When a 2D sheet of SnPt2S2Te3Se is calculated with r²SCAN+rVV10 (remark: doubtful), the VBM depth below vacuum is 5.58 eV.

We ran DFT (PBEsol) on ordered In0.5Al0.5Sb in P3m1, no. 156 and found that its electron band mass is 0.03 m_e.

We ran DFT (PBEsol) on InAlPSb in P3m1 (remark: without LO-TO splitting) and found that its highest phonon wavenumber at q = 0 (without LO–TO splitting) is 404 cm-1.

When Fe2GeS2Se in Pc, no. 7 (-2.4% uniaxial strain along [001], other dimensions held) is calculated with DFT (PBEsol), the mean nearest-neighbour (NN) spacing is 2.201 Å, the shortest S nearest-neighbour distance is 2.112 Å and the first-shell S bond distance (max.) is 2.353 Å.

When 1T-niobium(IV) telluride in P-3m1, no. 164 is calculated with PBE+D3(BJ), the ΔE_f is -0.42 eV/atom.

We ran r²SCAN+rVV10 on BeLa2Sb2S in P-6m2, no. 187 (on the lattice of BeLa2Sb2Se) and found that its calculated E_g is 0.57 eV.

When PbTi2ZrO6 in P4/mmm, no. 123 is calculated with MACE-MPA-0 (machine-learned potential), the wavenumber of the lowest-lying optical phonon at the Brillouin zone centre (negative if imaginary) is -161.7 cm-1.

When RuTaO4 in P21/c is calculated with DFT (PBEsol), the net spin moment is 0.10 μ_B/atom.

We ran DFT (r2SCAN) on rock-salt InN in Fm-3m and found that its calculated E_g is 0.43 eV. Experimentally, InN (P63mc) has a band gap of 0.67 eV (direct).

When ordered Al0.75In0.25P in P-43m, no. 215 (on the lattice of Al3InAs4) is calculated with r²SCAN+D3(BJ), the calculated E_g is 2.14 eV.

When a 2D sheet of Hf2Ti2S4TeSe3 (+0.75% uniaxial strain along a shortest lattice vector) is calculated with DFT (r2SCAN), the energy relative to the unstrained structure is 0.393 meV atom⁻¹ and the 2D uniaxial stress σ (positive in tension) is 0.524 N/m.

We ran DFT (r2SCAN) on galena (lead sulphide) (remark: without LO-TO splitting) and found that its highest phonon wavenumber at q = 0 (without LO–TO splitting) is 42 cm-1. Experimentally, it has a highest zone-centre phonon of 65 cm⁻¹ (at 300 K).